Q: What does PBEsol give for Cd3Zn3S5Se (space group #156) (+3% uniaxial strain along [11-20])?
A: The electron effective mass m* is 0.13 m_e.

Q: What does WC give for a two-dimensional (2D) nanosheet of BaSnSe2Te (remark: doubtful)?
A: The work function Φ is 5.4 eV.

Q: What does GFN1-xTB (tight binding) give for C5Ge3Si2 (space group #8)?
A: The atomic volume is 12 Å³/atom.

Q: What does LDA give for MnSnCl6 (space group #146) (+3% biaxial strain in the (0001) plane, other dimensions held)?
A: The magnetization M is 0.6 Bohr magnetons per atom.

Task: estimate the PET-OMAD-S (machine-learned potential) result for Ga3P2Sb (space group #156) (on the lattice of In3P2Sb).
Answer: elastic modulus C44 27.76 GPa, Voigt-Reuss-Hill Poisson ratio ν_VRH 0.026, polycrystalline P-wave velocity 3.823 km s⁻¹, aggregate shear-wave velocity VS 2.667 km s⁻¹ and θD from elastic constants 283.3 K

Q: What does r2SCAN give for Ca4HfN4 (space group #2) (-1% biaxial strain in the (100) plane)?
A: The hole effective mass (harmonic mean over directions) is 1.992 m_e, the strain energy per atom is 1.925 meV/atom and the mean in-plane normal stress in the tension-positive convention is -1.678 GPa.

Task: estimate the rigid-ion Morse (force field) result for Sr2ZrSnO6 (space group C2/m) (+1.5% biaxial strain in the (001) plane).
Answer: strain energy per atom 5.206 meV/atom and mean in-plane normal stress in the tension-positive convention 3.993 GPa

Q: What does PBE give for fluorite-type CoSi2?
A: The atomic volume is 13 Å³/atom.
Measurements on CoSi2 (Fm-3m) find a volume of 12.87 Å³/atom (diffraction).